olivine lithium ferrophosphate / vdW-DF3-opt2 / unit-cell parameter a: 10.260 Å / unit cell dimension b: 5.990 Å / c: 4.682 Å; vs experiment: a = 10.343, b = 6.018, c = 4.701 Å (olivine (triphylite), 300 K, Pnma setting, powder XRD, on the paper's own axes)
lacunar spinel Nb4GaS8 / PBE0 / unit-cell parameter a: 9.982 Å; vs experiment: a = 9.987 Å (50 K, diffraction)
tetragonal lanthanum oxychloride (P4/nmm, No. 129) / rVV10 / unit-cell parameter a: 4.144 Å / c: 6.954 Å; vs experiment: a = 4.119, c = 6.883 Å (diffraction)
NbCuCs2Se4 (Fddd, No. 70) / DFT-PBE / unit-cell parameter a: 5.823 Å / unit cell dimension b: 14.981 Å / c: 26.163 Å; vs experiment: a = 5.804, b = 14.486, c = 25.418 Å (293 K, X-ray diffraction, on the paper's own axes)